formula & space group & case & functional & result & experiment \\
\hline
HfSiC2 (11-20) surface & No. 160 & 8.3 Å film & MACE-MPA-0+D3(BJ) (machine-learned potential) & surface energy σ 1.3 J/m^2 & - \\
wurtzite GaN & - & - & DFT-PBE & lattice parameter a 3.219 Å; lattice parameter c 5.244 Å; D_calc 5.909 g/cm^3; mean nearest-neighbour (NN) spacing 1.968 Å; min. internuclear distance 1.968 Å & a = 3.189, c = 5.186 Å (wurtzite, quoted experimental value), density = 6.1 g/cm³ (wurtzite, 300 K) \\